* Cu2ZnGeTe4 (I-4), -2% uniaxial strain along [100]: DFT (r2SCAN) cell length c 12.08 Å, crystal density 5.955 g/cm^3, average nearest-neighbour interatomic distance 2.575 Å, minimum first-shell coordination distance d_min of Te 2.551 Å, longest center-to-vertex distance in the Te coordination polyhedron 2.642 Å, average Poisson strain 0.724 % [experimental value: unstrained Cu2ZnGeTe4 (stannite, I-42m): density = 6.067 g/cm³ (300 K, X-ray)]
* Ge2ClF5 (I4mm): DFT-PBEsol (remark: doubtful) cell length c 9.081 Å
* wurtzite GaN (P63mc), +1% biaxial strain in the (10-10) plane: DFT (r2SCAN) cell length c 5.246 Å, crystal density 5.997 g/cm^3, average nearest-neighbour interatomic distance 1.953 Å, minimum first-shell coordination distance d_min of Ga 1.953 Å, longest center-to-vertex distance in the Ga coordination polyhedron 1.971 Å, strain along the (10-10) plane normal -0.608 % [experimental value: unstrained GaN (wurtzite, P63mc): density = 6.1 g/cm³ (300 K); unstrained GaN (α, P63mc): a = 3.189, c = 5.184 Å]
* Sr2ScSbO6 (I4/m), +1.6% biaxial strain in the (110) plane: DFT (r2SCAN) cell length c 8.256 Å, crystal density 5.458 g/cm^3, average nearest-neighbour interatomic distance 2.127 Å, minimum first-shell coordination distance d_min of Sc 2.064 Å, longest center-to-vertex distance in the Sc coordination polyhedron 2.124 Å, strain along the (110) plane normal -0.909 % [experimental value: unstrained Sr2ScSbO6 (tetragonal): density = 5.49 g/cm³]
* ordered Mg0.2Zn0.8O (No. 139), biaxial ε∥ = +0.75%, (100) plane: DFT (r2SCAN) cell length c 21.48 Å, crystal density 6.215 g/cm^3, average nearest-neighbour interatomic distance 2.129 Å, minimum first-shell coordination distance d_min of O 2.118 Å, longest center-to-vertex distance in the O coordination polyhedron 2.170 Å, strain along the (100) plane normal -0.573 %
* MgCdPbZnSe4 (No. 82), uniaxial strain ∥ [110]: -1%: DFT (r2SCAN) cell length c 11.76 Å, crystal density 5.238 g/cm^3, average nearest-neighbour interatomic distance 2.561 Å, minimum first-shell coordination distance d_min of Se 2.459 Å, longest center-to-vertex distance in the Se coordination polyhedron 2.948 Å, average Poisson strain 0.470 %
* chalcopyrite AgGaS2 (I-42d): hybrid DFT (HSE06) (remark: doubtful: two programs disagree under PBEsol) cell length c 10.46 Å [experimental value: a = 5.75, c = 10.29 Å (chalcopyrite, 298 K)]
* ZnSnF6 (zinc tin fluoride) (No. 148), biaxial ε∥ = +3%, (0001) plane: DFT (r2SCAN) cell length c 13.71 Å, crystal density 4.464 g/cm^3, average nearest-neighbour interatomic distance 1.980 Å, minimum first-shell coordination distance d_min of Zn 2.020 Å, longest center-to-vertex distance in the Zn coordination polyhedron 2.020 Å, strain along the (0001) plane normal -1.632 % [experimental value: unstrained ZnSnF6 (R-3): a = 5.216, c = 13.801 Å (diffraction)]
* wurtzite ZnTe, biaxial ε∥ = +1.2%, (10-10) plane: DFT (r2SCAN) cell length c 7.186 Å, crystal density 5.519 g/cm^3, average nearest-neighbour interatomic distance 2.651 Å, minimum first-shell coordination distance d_min of Zn 2.651 Å, longest center-to-vertex distance in the Zn coordination polyhedron 2.674 Å, strain along the (10-10) plane normal -0.841 % [experimental value: unstrained ZnTe (F-43m): density = 5.64 g/cm³ (300 K); unstrained ZnTe (hexagonal high-temperature form, P63mc): a = 4.31, c = 7.09 Å (high-temperature form, above 430 C)]
* intermetallic Zr2Ir3Cd2 (No. 166), uniaxial strain ∥ [1-100]: -2.4%: DFT (r2SCAN) cell length c 21.88 Å, crystal density 12.46 g/cm^3, average nearest-neighbour interatomic distance 2.716 Å, minimum first-shell coordination distance d_min of Ir 2.657 Å, longest center-to-vertex distance in the Ir coordination polyhedron 3.113 Å, average Poisson strain 0.852 %
* ordered InSe0.5S0.5 (No. 8), uniaxial strain ∥ [010]: +1%: r2SCAN+D3(BJ) (remark: doubtful: two programs disagree under rev-vdW-DF2) cell length c 4.592 Å, longest center-to-vertex distance in the Se coordination polyhedron 2.683 Å
* hexagonal Ni3N, biaxial ε∥ = +1.2%, (10-10) plane: DFT (r2SCAN) cell length c 4.291 Å, crystal density 8.130 g/cm^3, average nearest-neighbour interatomic distance 1.865 Å, minimum first-shell coordination distance d_min of Ni 1.865 Å, longest center-to-vertex distance in the Ni coordination polyhedron 1.878 Å, strain along the (10-10) plane normal -1.258 % [experimental value: unstrained Ni3N (P6322): a = 4.622, c = 4.306 Å; unstrained Ni3N (hexagonal, P6322): density = 7.66 g/cm³]
* NaDyS2 (sodium dysprosium sulfide) (No. 166), biaxial ε∥ = -1%, (11-20) plane: DFT-PBEsol cell length c 19.53 Å, crystal density 4.782 g/cm^3, average nearest-neighbour interatomic distance 2.738 Å, minimum first-shell coordination distance d_min of Dy 2.700 Å, longest center-to-vertex distance in the Dy coordination polyhedron 2.714 Å, strain along the (11-20) plane normal 0.523 % [experimental value: unstrained NaDyS2 (α-NaFeO2 type, R-3m): a = 3.978, c = 19.92 Å (X-ray diffraction)]
* SrBi2O6 (strontium bismuth oxide) (No. 162), biaxial ε∥ = +3%, (10-10) plane: hybrid DFT (HSE06) cell length c 5.554 Å, crystal density 6.712 g/cm^3, average nearest-neighbour interatomic distance 2.149 Å, minimum first-shell coordination distance d_min of Sr 2.605 Å, longest center-to-vertex distance in the Sr coordination polyhedron 2.677 Å, strain along the (10-10) plane normal -2.160 % [experimental value: unstrained SrBi2O6 (P-31m): a = 5.541, c = 5.34 Å (diffraction)]
* SrB2PtO6 (No. 148), biaxial ε∥ = +1%, (11-20) plane: DFT (r2SCAN) cell length c 17.07 Å, crystal density 5.699 g/cm^3, average nearest-neighbour interatomic distance 1.555 Å, minimum first-shell coordination distance d_min of B 1.376 Å, longest center-to-vertex distance in the B coordination polyhedron 1.380 Å, strain along the (11-20) plane normal -0.802 %
* CsKZrF6 (P312), -4.5% biaxial strain in the (10-10) plane: DFT (r2SCAN) cell length c 5.527 Å, crystal density 3.162 g/cm^3, average nearest-neighbour interatomic distance 2.184 Å, minimum first-shell coordination distance d_min of F 2.014 Å, longest center-to-vertex distance in the F coordination polyhedron 2.020 Å, strain along the (10-10) plane normal 4.226 %
* Sr4SbTe2Cl (I4/mmm), -1.2% biaxial strain in the (100) plane: DFT (r2SCAN) cell length c 13.21 Å, crystal density 4.440 g/cm^3, average nearest-neighbour interatomic distance 3.247 Å, minimum first-shell coordination distance d_min of Sr 3.223 Å, longest center-to-vertex distance in the Sr coordination polyhedron 3.382 Å, strain along the (100) plane normal 0.326 %
* intermetallic SrPt5 (No. 191), biaxial ε∥ = -2.4%, (10-10) plane: DFT (r2SCAN) cell length c 4.254 Å, crystal density 16.10 g/cm^3, average nearest-neighbour interatomic distance 2.721 Å, minimum first-shell coordination distance d_min of Sr 3.106 Å, longest center-to-vertex distance in the Sr coordination polyhedron 3.488 Å, strain along the (10-10) plane normal 2.715 % [experimental value: unstrained SrPt5 (Cu5Ca type, P6/mmm): density = 16.14 g/cm³; unstrained SrPt5 (P6/mmm): a = 5.39, c = 4.37 Å (quoted from Pearson's handbooks)]
* scheelite-type SrWO4, uniaxial strain ∥ [110]: -1.5%: DFT (r2SCAN) cell length c 11.98 Å, crystal density 6.369 g/cm^3, average nearest-neighbour interatomic distance 1.916 Å, minimum first-shell coordination distance d_min of W 1.783 Å, longest center-to-vertex distance in the W coordination polyhedron 1.787 Å, average Poisson strain 0.457 % [experimental value: unstrained SrWO4 (I41/a): c = 11.932 Å (X-ray powder diffraction); unstrained SrWO4 (tetragonal, I41/a): density = 6.372 g/cm³ (X-ray)]
* Zn2Al3 (R-3m): DFT (r2SCAN) (remark: doubtful: two programs disagree under PBEsol) cell length c 34.03 Å
* K2ZnGeCl6 (No. 146): hybrid DFT (HSE06) (remark: doubtful: two programs disagree under PBEsol) cell length c 22.33 Å
* GeBi4Te7 (No. 164), uniaxial strain ∥ [11-20]: -2.4%: r2SCAN+rVV10 cell length c 24.66 Å, crystal density 7.516 g/cm^3, average nearest-neighbour interatomic distance 3.043 Å, minimum first-shell coordination distance d_min of Te 2.985 Å, longest center-to-vertex distance in the Te coordination polyhedron 3.260 Å, average Poisson strain 0.771 % [experimental value: unstrained GeBi4Te7 (hexagonal, P-3m1): density = 7.61 g/cm³; unstrained GeBi4Te7 (trigonal, P-3m1): c = 23.91 Å]
* AgTlGeF6 (No. 149), biaxial ε∥ = -3%, (0001) plane: DFT (r2SCAN) (remark: doubtful: two programs disagree under PBEsol) cell length c 5.645 Å
* CaMgSe2 (calcium magnesium selenide) (No. 123), biaxial ε∥ = -0.5%, (100) plane: DFT (r2SCAN) cell length c 5.708 Å, crystal density 3.945 g/cm^3, average nearest-neighbour interatomic distance 2.854 Å, minimum first-shell coordination distance d_min of Ca 2.854 Å, longest center-to-vertex distance in the Ca coordination polyhedron 2.863 Å, strain along the (100) plane normal 0.295 %
* KTlPb2Cl6 (R3), +3% biaxial strain in the (10-10) plane: DFT (r2SCAN) cell length c 19.69 Å, crystal density 4.232 g/cm^3, average nearest-neighbour interatomic distance 2.923 Å, minimum first-shell coordination distance d_min of K 3.156 Å, longest center-to-vertex distance in the K coordination polyhedron 3.248 Å, strain along the (10-10) plane normal -3.804 %
* ordered Hg0.25Zn0.75S0.75Te0.25 (No. 160), uniaxial strain ∥ [1-100]: +1.6%: DFT (r2SCAN) cell length c 40.19 Å, crystal density 5.566 g/cm^3, average nearest-neighbour interatomic distance 2.411 Å, minimum first-shell coordination distance d_min of Hg 2.498 Å, longest center-to-vertex distance in the Hg coordination polyhedron 2.788 Å, average Poisson strain -0.549 %
* CaCuO2 (P4/mmm), +2% uniaxial strain along [100]: DFT (r2SCAN) cell length c 3.159 Å, crystal density 4.800 g/cm^3, average nearest-neighbour interatomic distance 2.056 Å, minimum first-shell coordination distance d_min of Ca 2.470 Å, longest center-to-vertex distance in the Ca coordination polyhedron 2.513 Å, average Poisson strain -0.530 % [experimental value: unstrained CaCuO2 (P4/mmm): a = 3.853, c = 3.177 Å (powder)]
* rhombohedral BaTiO3, biaxial ε∥ = +3%, (10-10) plane: DFT (r2SCAN) cell length c 7.194 Å, crystal density 5.699 g/cm^3, average nearest-neighbour interatomic distance 2.052 Å, longest center-to-vertex distance in the Ba coordination polyhedron 3.117 Å, strain along the (10-10) plane normal -1.373 % [experimental value: unstrained BaTiO3 (P4mm): density = 6012 kg/m³; unstrained BaTiO3 (R3m): a = 5.654, c = 6.954 Å (diffraction)]
* intermetallic CrRh4 (No. 87), uniaxial strain ∥ [100]: +1%: DFT (r2SCAN) cell length c 3.792 Å, crystal density 11.24 g/cm^3, average nearest-neighbour interatomic distance 2.669 Å, minimum first-shell coordination distance d_min of Cr 2.672 Å, longest center-to-vertex distance in the Cr coordination polyhedron 2.694 Å, average Poisson strain -0.281 %
* KTlI2 (potassium thallium iodide) (No. 160), uniaxial strain ∥ [11-20]: +1.5%: DFT (r2SCAN) cell length c 25.96 Å, crystal density 4.602 g/cm^3, average nearest-neighbour interatomic distance 3.540 Å, minimum first-shell coordination distance d_min of Tl 3.528 Å, longest center-to-vertex distance in the Tl coordination polyhedron 3.548 Å, average Poisson strain -0.521 %
* BaS2O6 (No. 146): rVV10 (remark: doubtful) cell length c 15.83 Å
* Al3B2As5 (No. 160), biaxial ε∥ = -2.4%, (10-10) plane: hybrid DFT (HSE06) cell length c 45.80 Å, crystal density 4.293 g/cm^3, average nearest-neighbour interatomic distance 2.211 Å, minimum first-shell coordination distance d_min of B 2.034 Å, longest center-to-vertex distance in the B coordination polyhedron 2.287 Å, strain along the (10-10) plane normal 1.470 %